Task: estimate the r²SCAN+D3(BJ) result for orthorhombic CClF3 (Cmc21) (at 2 GPa).
Answer: lowest zone-center optical phonon frequency (negative if imaginary) 46.28 cm^-1

Task: estimate the G0W0+BSE result for vacancy-ordered double perovskite Rb2SnCl6 (Fm-3m).
Answer: exciton binding energy (lowest direct state) 1.362 eV and refractive index n at 589 nm with electron-hole interaction 1.698
Experiment gives it a refractive index of 1.665 (powder, at 589 nm, grain immersion in white light).

Task: estimate the PBEsol result for Mg2Pd2Al (Immm).
Answer: bulk elastic modulus 93 GPa

Task: estimate the PBEsol result for rhombohedral ZnAuPdLa (R3m) (on the lattice of LaPdCuZn).
Answer: lowest zone-center optical phonon frequency (negative if imaginary) 88.11 cm^-1

Q: What does r²SCAN+D3(BJ) give for tetragonal GaAuSe2 (I-42m)?
A: The orientationally averaged electronic relative permittivity εr,∞ is 7.293 and the directionally averaged long-wavelength refractive index is 2.701.

Task: estimate the LDA result for MnCuP4 (P2/m).
Answer: calculated bandgap 0.0 eV

Q: What does PET-MAD-S 1.6 (machine-learned potential) give for Ga2At3 (I41/amd) (+1.5% biaxial strain in the (110) plane) (remark: without LO-TO splitting)?
A: The ω_max(Γ) is 124 cm^-1.

Q: What does r²SCAN give for CoZnSn2O6 (R3)?
A: The cell volume per atom is 11 Å³/atom.

Task: estimate the r²SCAN result for cubic PdCuP (F-43m).
Answer: intrinsic resistivity at 300 K 17 micro-ohm cm

Q: What does HSE06 give for monoclinic Cu4SrBa3Sb4 (C2/m)?
A: The enthalpy of mixing ΔH_mix from the P63/mmc end members BaCuSb and SrCuSb is 4.300 meV/atom.

Task: estimate the r²SCAN+D3(BJ) result for tetragonal V2Te (P4/nmm).
Answer: lowest zone-center optical phonon frequency (negative if imaginary) 23.32 cm^-1

Task: estimate the HSE06 result for tetragonal WHf2Zr (P4/mmm) (on the lattice of ZrTi2W).
Answer: calculated bandgap 0.0 eV

Task: estimate the GW (G0W0 from PBEsol) result for Li4AgCl5 (R3m).
Answer: calculated bandgap 4.9 eV

Q: What does HSE06 give for tetragonal CaBaSbF (P4/nmm)?
A: The crystal density is 4.420 g/cc, the nearest-neighbor distance averaged over all atoms is 2.918 Å, the length of lattice vector a is 4.943 Å, the c lattice constant is 9.784 Å and the ⟨d⟩ from the Sb site to its 4 NNs is 3.118 Å.

Task: estimate the BEEF-vdW result for Sn5S2Se3 (I4/mmm).
Answer: E_form -0.5 eV/atom

Task: estimate the r²SCAN result for ZrTiSi (I4/mmm) (-1.2% biaxial strain in the (001) plane).
Answer: length of lattice vector a 3.733 Å, c lattice constant 14.85 Å, crystal density 5.366 g/cc, nearest-neighbor distance averaged over all atoms 2.688 Å, shortest Zr–neighbor distance in the first coordination shell 2.739 Å and maximum first-shell Zr–neighbour separation r_max 2.834 Å